Computed values

Task: estimate the r2SCAN meta-GGA result for La4Pt6ZnHgSn8 in I-42m.
Answer: atomic volume 23.1 Å³/atom

Task: estimate the HISS result for a neutral Se monovacancy in a sheet of HfSeHBr (36-atom cell).
Answer: calculated largest energy gap near the Fermi level 1.766 eV and calculated energy gap between occupied and unoccupied states 1.766 eV

Task: estimate the DFT (PBEsol) result for orthorhombic Y2CaO4 in #63.
Answer: ΔE_f -3.45 eV/atom

Q: What does DFT-LDA give for a neutral Se monovacancy (site 2 of 5) in trigonal SnZr4Se5Te5 in #156 (45-atom cell, from the pure elements) (remark: doubtful: it includes the strain energy of another functional's geometry)?
A: The formation energy E_f is 3.02 eV.

Measurements on CuNdSi (P63/mmc) find a volume of 20.01 Å³/atom (diffraction).
Task: estimate the MACE-MPA-0 (machine-learned potential) result for hexagonal CuNdSi in #194.
Answer: atomic volume 20.4 Å³/atom

Q: What does r²SCAN+SOC give for rhombohedral InPt8Ca3 in #160?
A: The electronic DOS in a window of about ±0.4 eV centered on the Fermi energy is 0.456 states/eV per atom.

Q: What does DD-RSH-CAM give for a neutral Si monovacancy in tetragonal SrLi2SiO4 in #121 (32-atom cell) (remark: doubtful)?
A: The calculated largest energy gap near the Fermi level is 5.246 eV.

Q: What does HSE06 hybrid DFT give for the (11-20) surface plane of rhombohedral AgAu2RhMg4 in #166 (9.1 Å film)?
A: The calculated E_gap is 0.00 eV.